Simulation summary

Within r²SCAN, CaLaFeAs₄ [Fmm2] is found to have a heat of formation of -0.85 eV atom⁻¹. HfZrSiO₆ [C2/c] was studied in GGA-PBE, where its crystal density equals 6.00 g/cm³, its decomposition energy (negative if stable) equals 42 meV per atom and its cohesive energy of the solid equals 7.18 eV atom⁻¹. Within HSEsol, Ti₃Se₂S₂Cl₄ [P2/m] is found to have a heat of formation of -1.52 eV atom⁻¹. Within a test of r2SCAN+U's magnetic order (no splitting calculated), FeCrO₂(OH)₂ [P2₁] is found to have a mean AM spin splitting at the HSE06 level of 0.000 eV. Within r²SCAN, DyRh4In3 [P4/mmm] is found to have an atomic volume of 17.2 Å3/atom. BaSrPdTeO₆ [I4̄] was studied in r²SCAN, where its net spin moment equals 0.00 Bohr magnetons per atom. Within r²SCAN, TaRe₃ [Pm3̄m] (non-spin-polarized) is found to have a bulk modulus B of 330 GPa. Within r²SCAN, trigonal iron phosphate is found to have a heat of formation of -2.10 eV atom⁻¹. Experimentally, FePO4 (P3121) has a formation enthalpy of -1267 kJ/mol (α, 298 K). Within r2SCAN+U+rVV10, VBr2Cl [C2/m] is found to have a net spin moment of 0.00 Bohr magnetons per atom. Within HSE06, NaLi3(SO4)2 [P2] is found to have an atomic volume of 12.0 Å3/atom. Within GGA-PBE, Gd₃Ni₂ [P4̄c2] is found to have an atomic volume of 23.2 Å3/atom. As measured, Gd3Ni2 (C2/m) has a volume of 23.18 Å³/atom (293 K, diffraction). La3Ni2O6 [I4/mmm] was studied in GGA-PBE, where its computed bandgap equals 0.00 eV. chalcopyrite CuBS₂ was studied in HSEsol, where its computed direct band gap equals 2.64 eV, its crystal density equals 4.17 g/cm³ and its decomposition energy (negative if stable) equals -86 meV per atom. Experimentally, it has an optical gap of 3.61 eV (at an unstated temperature, by diffuse reflectance, on a powder). Cs₂RbBiF₆ [Fm3̄m] was studied in PBE0, where its computed direct band gap equals 6.99 eV and its crystal density equals 4.62 g/cm³. MnVO3 [P-1] was studied in r2SCAN+U, where its computed bandgap equals 1.32 eV. Within HSE06, α-lithium gallate [R3̄m] is found to have a heat of formation of -2.05 eV atom⁻¹.